{"formula": "barium copper silicide BaCu2Si", "sg": "Pmmn, orthorhombic", "xc": "MACE-MPA-0 (machine-learned potential)", "remark": "without LO-TO splitting", "highest Γ-point phonon frequency [cm-1]": 296}
{"formula": "silver calcium tin oxide Ag2CaSnO4", "sg": "P2/m, monoclinic", "xc": "SevenNet-l3i5 (machine-learned potential)", "remark": "without LO-TO splitting", "highest Γ-point phonon frequency [cm-1]": 500}
{"formula": "C4Si4SnTi", "sg": "Cm, monoclinic", "xc": "PET-MAD-S 1.6 (machine-learned potential)", "remark": "without LO-TO splitting", "highest Γ-point phonon frequency [cm-1]": 884}
{"formula": "zinc tin hafnium oxide Zn2SnHfO6", "sg": "R3, rhombohedral", "xc": "SevenNet-l3i5 (machine-learned potential)", "remark": "without LO-TO splitting", "highest Γ-point phonon frequency [cm-1]": 698}
{"formula": "Ta-Nb-Re compound Ta2NbRe4", "sg": "C2/m, monoclinic", "xc": "MACE-MPA-0 (machine-learned potential)", "remark": "without LO-TO splitting", "highest Γ-point phonon frequency [cm-1]": 215}
{"formula": "hafnium tantalum silicide Hf2Ta3Si4", "sg": "P21/c, monoclinic", "xc": "PET-OMat-S (machine-learned potential)", "remark": "without LO-TO splitting", "highest Γ-point phonon frequency [cm-1]": 450}
{"formula": "Co-Ni-Pd compound CoNi3Pd4", "sg": "R3m, rhombohedral", "xc": "MACE-MPA-0 (machine-learned potential)", "remark": "without LO-TO splitting", "highest Γ-point phonon frequency [cm-1]": 260}
{"formula": "alpha-Li3N", "case": "(0001) in-plane biaxial strain of +1%", "xc": "r2SCAN+D4", "remark": "without LO-TO splitting", "highest Γ-point phonon frequency [cm-1]": 695}
{"formula": "BBr4Na", "sg": "Cmcm, orthorhombic", "xc": "PET-MAD-S 1.6 (machine-learned potential)", "remark": "without LO-TO splitting", "highest Γ-point phonon frequency [cm-1]": 597}
{"formula": "nickel silver fluoride NiAgF4", "sg": "Cmmm, orthorhombic", "xc": "PET-OMat-S (machine-learned potential)", "remark": "doubtful: it relaxed to a cell whose proportions differ from the given one's by over 8%; without LO-TO splitting", "highest Γ-point phonon frequency [cm-1]": 422}
{"formula": "scandium gallium aluminum nitride Sc2GaAlN4", "sg": "I-4, tetragonal", "xc": "r²SCAN", "remark": "without LO-TO splitting", "highest Γ-point phonon frequency [cm-1]": 657}
{"formula": "Ga4AlAs5", "sg": "I-4", "xc": "PBEsol", "remark": "without LO-TO splitting", "highest Γ-point phonon frequency [cm-1]": 345}
{"formula": "indium aluminum arsenide In2AlAs3", "sg": "Imm2, orthorhombic", "xc": "PBEsol", "remark": "without LO-TO splitting", "highest Γ-point phonon frequency [cm-1]": 338}
{"formula": "Pu2O2Se", "sg": "P-3m1", "xc": "MACE-MPA-0 (machine-learned potential)", "remark": "without LO-TO splitting", "highest Γ-point phonon frequency [cm-1]": 354}
{"formula": "Ag2Sb2MnS6", "sg": "C2/m", "xc": "PBEsol", "remark": "without LO-TO splitting", "highest Γ-point phonon frequency [cm-1]": 292}
{"formula": "indium gallium nitride In6Ga2N", "sg": "Fm-3m, cubic", "xc": "HSE06", "remark": "without LO-TO splitting", "highest Γ-point phonon frequency [cm-1]": 191}
{"formula": "silver aluminum telluride AgAl2Te4", "sg": "P-42m, tetragonal", "xc": "MACE-MPA-0 (machine-learned potential)", "remark": "without LO-TO splitting", "highest Γ-point phonon frequency [cm-1]": 303}
{"formula": "gold silver sulfide AuAgS4", "sg": "P2/c, monoclinic", "xc": "PET-OMat-S (machine-learned potential)", "remark": "without LO-TO splitting", "highest Γ-point phonon frequency [cm-1]": 463}
{"formula": "Y-Zn-In compound YZnIn", "sg": "C2/m, monoclinic", "xc": "PET-OMAD-S (machine-learned potential)", "remark": "without LO-TO splitting", "highest Γ-point phonon frequency [cm-1]": 198}
{"formula": "C8H6I4", "sg": "P-1, triclinic", "case": "under an applied pressure of 4.5 GPa", "xc": "PET-OMAD-S+D3(BJ) (machine-learned potential)", "remark": "without LO-TO splitting", "highest Γ-point phonon frequency [cm-1]": 3069}
{"formula": "barium strontium iridium selenide Ba2SrIrSe6", "sg": "Fm-3m, cubic", "xc": "SevenNet-l3i5 (machine-learned potential)", "remark": "without LO-TO splitting", "highest Γ-point phonon frequency [cm-1]": 240}
{"formula": "Ta-Ag compound Ta5Ag", "sg": "C2/m, monoclinic", "xc": "PET-OMAD-S (machine-learned potential)", "remark": "without LO-TO splitting", "highest Γ-point phonon frequency [cm-1]": 172}
{"formula": "In4MgSSb4", "sg": "R3m, rhombohedral", "xc": "PET-OMat-S (machine-learned potential)", "remark": "without LO-TO splitting", "highest Γ-point phonon frequency [cm-1]": 275}
{"formula": "tungsten nickel silicide WNi2Si2", "sg": "I4/mmm, tetragonal", "xc": "SevenNet-l3i5 (machine-learned potential)", "remark": "without LO-TO splitting", "highest Γ-point phonon frequency [cm-1]": 626}
{"formula": "Ti6NiAs2", "sg": "P-62m", "xc": "SevenNet-l3i5 (machine-learned potential)", "remark": "without LO-TO splitting", "highest Γ-point phonon frequency [cm-1]": 290}
{"formula": "CdMnTe2", "sg": "R3m", "xc": "SevenNet-0+D3(BJ) (machine-learned potential)", "remark": "not the ground state; without LO-TO splitting", "highest Γ-point phonon frequency [cm-1]": 183}
{"formula": "Co-Pd-Ni compound Co2Pd2Ni3", "sg": "Cm, monoclinic", "xc": "PBEsol", "remark": "without LO-TO splitting", "highest Γ-point phonon frequency [cm-1]": 258}
{"formula": "LuPt2Ni", "sg": "P4/mmm", "xc": "PET-OMat-S (machine-learned potential)", "remark": "without LO-TO splitting", "highest Γ-point phonon frequency [cm-1]": 178}
{"formula": "CO2", "sg": "R-3c, rhombohedral", "case": "under an applied pressure of 3 GPa", "xc": "r2SCAN+D3(BJ)", "remark": "without LO-TO splitting", "highest Γ-point phonon frequency [cm-1]": 2426, "measured": "CO2 (alpha-CO2 (cubic), Pa-3): highest zone-centre phonon = 2344 cm⁻¹ (film, 65 K, infrared transmission spectroscopy)"}
{"formula": "GeHfO4", "sg": "I41/amd, tetragonal", "xc": "PBEsol", "remark": "without LO-TO splitting", "highest Γ-point phonon frequency [cm-1]": 892}
{"formula": "Ag2HgGeS2Se2", "sg": "Fmm2", "xc": "SevenNet-0 (machine-learned potential)", "remark": "without LO-TO splitting", "highest Γ-point phonon frequency [cm-1]": 327}
{"formula": "calcium sodium selenide CaNa2Se2", "sg": "P-3m1, trigonal", "xc": "PET-OMAD-S (machine-learned potential)", "remark": "without LO-TO splitting", "highest Γ-point phonon frequency [cm-1]": 211}